DFT results

| Compound | Symmetry | Case | Functional | Remark | Result | measured |
|---|---|---|---|---|---|---|
| zincite (ZnO) | - | neutral vacant oxygen site (VO), 36-site supercell | PBE | - | average nearest-neighbor outward relaxation at the defect site -0.185 Å; largest host-atom relaxation distance 0.223 Å | - |
| orthorhombic MoWSe3Te | Pmc21, no. 26 | sheet, thickness of 2 layers | optB88-vdW | - | calculated minimum direct band gap 0.937 eV | - |
| hexagonal NbSiC2 (10-10) surface | P63mc, no. 186 | 8.2 Å thick film | LDA | - | work function φ 4.10 eV | - |
| tetragonal SnHfSi2O8 | I-4m2, no. 119 | indium dopant on a silicon site (InSi) (site 1 of 2), x_In = 25% | PBEsol | - | total magnetization of the cell 0.962 μB; largest atomic spin magnetic moment 0.099 μB | - |
| trigonal MoSiC2 (11-20) surface | P3m1, no. 156 | 6.2 Å thick film | r2SCAN+rVV10 | - | calculated band gap 0.00 eV | - |
| Li4BaN2 | I41/amd | - | PBEsol | - | single-crystal elastic constant C13 23.55 GPa; single-crystal elastic constant C33 124.1 GPa; single-crystal elastic constant C44 10.26 GPa; ν (Hill average) 0.321; polycrystalline longitudinal elastic wave velocity v_l 5.096 km s⁻¹; transverse wave speed c_T in a polycrystalline solid 2.619 km s⁻¹ | - |
| monoclinic TiZrSiGe (100) surface | P21/m, no. 11 | 9.7 Å thick film | PBEsol | - | mean nearest-neighbour (NN) spacing 2.563 Å; film thickness measured between the outermost atomic centers 8.873 Å; closest atom–atom distance 2.491 Å | - |
| Zr3PtSeS7 | - | sheet | GFN1-xTB (tight binding) | doubtful: the cell and its end members may not have kept one structure | E_mix (reference: Pt4SeS7 and Zr4SeS7 sheets of the same type) -100.3 meV/atom | - |
| Au5CuSn6 | P-3m1 | (10-10) surface, 3.8 Å film | MACE-MPA-0 (machine-learned potential) | - | surface formation energy 0.42 J m-2 | - |
| fergusonite YNbO4 | C2/c | - | r²SCAN | - | volume 12.3 Å3/atom | volume = 12.22 Å³/atom (diffraction) |
| trigonal ZnHgSSe | P3m1, no. 156 | antimony dopant on a selenium site (SbSe), 1-in-9 replacement | PBE0 | doubtful | total magnetization of the cell 1.001 μB | - |
| rhombohedral AlScGa2Se6 | R3, no. 146 | - | PBE | - | electron effective mass m* 0.13 m_0 | - |
| rock-salt YBi | Fm-3m | (001) surface, 12.5 Å film | WC | - | density of states N(E) averaged over approximately E_F ± 0.2 eV 0.140 states/eV per atom | - |
| B2 KCl | - | - | HSE06@PBE | - | calculated band gap 6.13 eV | KCl (rock salt, Fm-3m): band gap = 8.7 eV (mostly low-temperature values) |
| orthorhombic MoGeSi | Pnma, no. 62 | - | PBE | doubtful: it includes the strain energy of another functional's geometry | formation energy per atom -0.25 eV/atom | - |
| monoclinic PbSnGe2Si2 | Cm, no. 8 | - | r²SCAN | - | crystallographic density D_x 5.554 g/cm³; mean nearest-neighbour (NN) spacing 2.481 Å; a-axis lattice constant 13.91 Å; lattice parameter b 4.196 Å; length of lattice vector c 11.97 Å; lattice angle β of the conventional cell 115.5 deg | - |
| Ag3Sn | - | (100) film, about 7 Å thick, with Cu for the outermost Ag | r2SCAN+SOC | - | density of states N(E) averaged over approximately E_F ± 0.2 eV 0.406 states/eV per atom | - |
| rock-salt InN | Fm-3m, no. 225 | - | LDA | doubtful | density of states N(E) averaged over approximately E_F ± 0.2 eV 0.018 states/eV per atom | - |
| hexagonal MoSSe | P-6m2, no. 187 | bismuth dopant on a molybdenum site (BiMo) (next to 6 S), 1-in-8 replacement | PET-OMat-S+D3(BJ) (machine-learned potential) | - | ΔE_sub 5.36 eV | - |
| tetragonal Ir3V | I4/mmm, no. 139 | copper dopant on an iridium site (Cu_{Ir}) (site 2 of 2), 1-in-24 replacement | AM05 | doubtful: it includes the strain energy of another functional's geometry | ΔE_sub 0.71 eV | - |
| orthorhombic In2Sc3N5 (010) surface | Immm, no. 71 | 4.5 Å thick film | PBEsol | - | surface formation energy 1.07 J m-2 | - |
| monoclinic TiHfSi4 | C2/m, no. 12 | - | PBE | - | volume 15.4 Å3/atom | - |
| Ba2HfPbO6 | P4/mmm | In substituting for Pb, 1 in 4 | PBEsol | - | ΔE_sub -0.43 eV | - |
| rhombohedral Al4NiRhRu2 | R-3m, no. 166 | - | PBE | - | density of states N(E) averaged over approximately E_F ± 0.4 eV 0.221 states/eV per atom | - |